Calculated properties

[HSE06] PbBr2 in Cmce, +1% biaxial strain in the (001) plane, other dimensions held: calculated bandgap = 3.21 eV [experiment: unstrained PbBr2 (Pnma): optical gap 3.97 eV (8 K, polarized reflectance)]
[PBE] Co2IrTa in P4/mmm: V/N = 13.2 Å³ per atom
[PBEsol] TiRuHfN3 in P3m1: electronic DOS in a window of about ±0.2 eV centered on the Fermi energy = 0.442 states/eV per atom
[BLYP] Co2OS in P-6m2, external pressure of 10 GPa: V/N = 10.5 Å³ per atom
[PBEsol] MoHfN2 in P-6m2: electronic DOS in a window of about ±0.2 eV centered on the Fermi energy = 0.615 states/eV per atom, mean Fermi speed = 2.834 10⁵ m/s
[PBEsol] Ge2Si in I-4m2, (110) in-plane biaxial strain of +1%: direction-averaged hole mass mh (harmonic mean) = 0.093 m_e, E_strained − E_unstrained = 1.902 meV atom⁻¹, half-trace of the in-plane stress tensor (compression negative) = 1.379 GPa
[r2SCAN] δ′-niobium nitride in P63/mmc, NiAs-type input structure: electronic DOS in a window of about ±0.2 eV centered on the Fermi energy = 0.282 states/eV per atom, mean Fermi speed = 4.771 10⁵ m/s, energy relative to the WC-type phase = 208.0 meV atom⁻¹
[PBEsol] TiCrP in P-62m, at 5 GPa: electronic DOS in a window of about ±0.2 eV centered on the Fermi energy = 0.500 states/eV per atom
[GFN1-xTB (tight binding)] ordered Si0.5Ge0.5 in P63mc, initially P63mc: elastic stiffness coefficient c44 = 29.13 GPa
[GFN1-xTB (tight binding)] WMoS2Se2 in P3m1, -1% uniaxial strain along [11-20]: direction-averaged hole mass mh (harmonic mean) = 0.678 m_e, E_strained − E_unstrained = 0.923 meV atom⁻¹, σ (uniaxial, tension positive) = -1.657 GPa
[PBEsol] In3SbBi2 in P3m1: lattice parameter along the a axis = 4.688 Å, c lattice constant = 11.49 Å, density = 6.713 g/cm³, average nearest-neighbor distance ⟨dNN⟩ = 2.857 Å
[PET-OMat-S (machine-learned potential)] Cu3Co in I4/mmm: ΔHf = 0.17 eV/atom
[PBE+D3] zinc-blende aluminum nitride: calculated bandgap = 3.32 eV [experiment: band gap 5.34 eV (zincblende)]
[PBE] Ta2SnMnO8 in C2/m, (100) in-plane biaxial strain of +0.8%: net spin moment = 0.42 μB/atom
[HSE06] ordered HfS1.5Se0.5 in P3m1, shear strain of +3.38% between the [0001] and [11-20] directions: calculated bandgap = 1.26 eV
[PBEsol] AlSc2YN4 in I-4m2 (remark: doubtful: it includes the strain energy of another functional's geometry): ΔHf = -1.71 eV/atom
[RPBE] η-Hf3N2 in R-3m, ε_[0001] = +1%, uniaxial: electronic DOS in a window of about ±0.2 eV centered on the Fermi energy = 0.301 states/eV per atom, E_strained − E_unstrained = 1.628 meV atom⁻¹, σ (uniaxial, tension positive) = 3.351 GPa
[LDA] ordered Cd0.5Mg0.5Cl2, sheet: E_vac − E_CBM = 4.24 eV
[BLYP] GaAlSc2O6 in R3 (remark: doubtful): direction-averaged hole mass mh (harmonic mean) = 2.071 m_e
[HSE06] AlIrRuTi in P4mm: calculated bandgap = 0.00 eV
[LDA] Pb2ZrTiO6 (PZT 50/50) in P4mm (remark: doubtful: it includes the strain energy of another functional's geometry): ΔE relative to P4/mmm = -46.55 meV atom⁻¹
[optB88-vdW] SiSSe in P3m1, constrained to the GeSSe lattice: modulus of rigidity (Hill average) = 20.62 GPa, Young's modulus (Voigt–Reuss–Hill average) = 49.35 GPa, elastic stiffness coefficient c11 = 100.8 GPa, elastic stiffness coefficient c12 = 28.98 GPa, elastic stiffness coefficient c13 = 6.47 GPa
[PET-OMat-S (machine-learned potential)] Ni2PdPtSi4 in Pm, (001) in-plane biaxial strain of +1.6%: E_strained − E_unstrained = 4.615 meV atom⁻¹, half-trace of the in-plane stress tensor (compression negative) = 3.265 GPa
[MACE-MPA-0 (machine-learned potential)] TiCa2SiO6 in P4/mmm: V/N = 10.5 Å³ per atom [experiment: TiCa2SiO6 (Fm-3m): volume 10.17 Å³/atom (diffraction)]